Experiment gives CO2 (Pa-3) a volume of 14.82 Å³/atom (150 K, diffraction). With DFT (LDA), we obtain for CO₂ (space group P4₂/mnm) a mean atomic volume of 12.0 Å³ per atom.
Calculations on RuTa₃ (space group Pm3̄n) with hybrid DFT (HSE06) yield an E_form of -0.36 eV atom⁻¹.
With OFR2, we obtain for Bi₂GeHg (space group I4̄2d) a density of states within about 0.2 eV of the Fermi energy of 0.176 states/eV per atom.
Calculations on Fe3Mn2PdNi6 (space group Pmm2) with DFT-PBEsol (remark: doubtful) yield a net magnetic moment μ of 0.92 μB per atom.